(11-20)-oriented NaInSe2 surface (R-3m), 7.9 Å thick layer
functional: PBEsol
E_surf: 0.33 J m⁻²

HfWO4 (P4/mmm), neutral W-on-Hf antisite, 24-atom cell, from the pure elements
functional: PBE
remark: doubtful: it includes the strain energy of another functional's geometry
ΔE_f: 6.31 eV

GeCo (Pm-3m), (110) surface, 8.3 Å film
functional: PBE
average nearest-neighbor distance: 2.450 Å
film thickness measured between the outermost atomic centers: 6.482 Å
smallest interatomic separation: 2.378 Å

Y2ScInN4 (I4/mmm), (100) surface, 11.9 Å film
functional: LDA
VBM depth below vacuum: 3.57 eV

(100)-oriented MnFe6 surface (C2/m), 13.1 Å thick layer
functional: r2SCAN
net spin moment: 2.35 μ_B/atom

NaLiBaSrH6 (I-4m2)
functional: SevenNet-l3i5 (machine-learned potential)
enthalpy of mixing ΔH_mix from the Fm-3m end members NaLiBa2H6 and NaLiSr2H6: 5.323 meV per atom

(001)-oriented WMoSi4 surface (I4_1/amd), 15.6 Å thick layer
functional: PBE
E_vac − E_F: 4.53 eV

Cs6O2ICl (P-6m2)
functional: LDA
remark: doubtful: the cell and its end members may not have kept one structure
enthalpy of mixing ΔH_mix from the P63/mmc end members Cs3OI and Cs3OCl: 7.362 meV per atom

tantalum disulfide (TaS2) (R-3m), 2D sheet, 4-layer-thick film
functional: r2SCAN+D3(BJ)
energy of cleavage: 0.48 J m⁻²

germanane (germanium monohydride) (P-3m1), 2D sheet, 2-layer-thick film
functional: LDA
hole effective mass (harmonic mean over directions): 0.089 m_e

SeS3 (Cmc2_1)
functional: PBE+D3(BJ)
E_form: 0.15 eV atom⁻¹

TiPt3SSe7 (Pm), neutral Ti-on-Se antisite (site 7 of 7), 24-atom cell, from the pure elements
functional: SevenNet-l3i5 (machine-learned potential)
remark: doubtful: it includes the strain energy of another functional's geometry
ΔE_f: 0.73 eV

(11-20)-oriented InScO3 surface (P3m1), 11.8 Å thick layer
functional: HSE06
electron affinity: 2.57 eV

Mg2Cd2Zn2S5O (Cm)
functional: PBE+D3(BJ)
volume per atom: 20.7 Å3/atom

ZrTaB4 (P6/mmm)
functional: PBEsol
near-Fermi-level density of states (DOS, window half-width ≈ 0.4 eV): 0.231 states/eV per atom

Ta6CN2 (P312), neutral O at an interstitial site, supercell size: 27 atoms
functional: r2SCAN
maximum host-atom displacement Δr_max: 0.062 Å

(010)-oriented BaCuF4 surface (Cmc2_1), 21.4 Å thick layer
functional: PBEsol
remark: doubtful
net spin moment: 0.17 μ_B/atom

lanthanum monotelluride (LaTe), film with its surfaces parallel to the (001) planes, with a thickness of about 10 Å
functional: WC
near-Fermi-level density of states (DOS, window half-width ≈ 0.2 eV): 0.534 states/eV per atom

(100)-oriented MgZn2Te3 surface (Imm2), 8.7 Å thick layer
functional: HSE06@PBE
VBM depth below vacuum: 5.89 eV

TiCrCl6 (C2)
functional: rev-vdW-DF2
maximum spin magnetic moment on a single atom: 2.990 μ_B

diamond-cubic germanium
functional: WC
Hill-averaged Poisson ratio: 0.222
longitudinal sound velocity v_l (polycrystalline): 4.987 km s⁻¹
aggregate shear-wave velocity V_S: 2.983 km s⁻¹
θ_D from the mean sound velocity: 345.5 K
measured: Poisson's ratio 0.278 (diamond cubic, 125 to 375 K), longitudinal speed of sound 5400 m/s, transverse speed of sound 3.1 km/s (293 K), Debye temperature 374 K (compiled low-temperature limit)

Mg2Zn4SSe5 (P3m1)
functional: r2SCAN+rVV10
E_form: -1.04 eV atom⁻¹

NaLiZrMoO6 (R3)
functional: MACE-MPA-0 (machine-learned potential)
volume per atom: 12.1 Å3/atom

(11-20)-oriented Be3CdS3Se surface (R3m), 9.0 Å thick layer
functional: PBE
remark: doubtful: it includes the strain energy of another functional's geometry
E_surf: 0.05 J m⁻²

TaMoN2 (Pmm2), neutral Mo vacancy, 32-atom cell, from the pure elements
functional: PBE
ΔE_f: -0.47 eV

Mo6AlSi (Pm-3)
functional: PBE
near-Fermi-level density of states (DOS, window half-width ≈ 0.4 eV): 0.481 states/eV per atom

(001)-oriented TiMoN2O2 surface (C2/m), 12.6 Å thick layer
functional: r2SCAN
electron affinity: 5.00 eV

Na4Zn3HgAs4 (I-42m)
functional: r2SCAN+SOC
remark: doubtful: it includes the strain energy of another functional's geometry
enthalpy of mixing ΔH_mix from the P4/nmm end members NaZnAs and NaHgAs: 9.637 meV per atom

HfMo2TiO8 (Pmmm)
functional: PBE
volumetric mass density: 6.432 g cm⁻³
average nearest-neighbor distance: 2.027 Å
unit-cell edge length a: 3.155 Å
cell parameter along the b axis: 6.672 Å
cell parameter along the c axis: 6.698 Å
Mo–neighbour distance averaged over the 6 closest atoms: 2.030 Å

HfTiN2 (P1), neutral Ti vacancy defect (site 1 of 3), relative to the pure elements, supercell of 24 atoms
functional: PBE
ΔE_f: 2.46 eV

Al5Ga7C3 (P1)
functional: PBE+D3
near-Fermi-level density of states (DOS, window half-width ≈ 0.4 eV): 0.261 states/eV per atom

LiMoN2 (Cm), under +2% of biaxial strain in the (10-10) plane (on the ordered crystal's own axes)
functional: PBE
unit-cell edge length a: 4.989 Å
cell parameter along the b axis: 2.960 Å
cell parameter along the c axis: 5.707 Å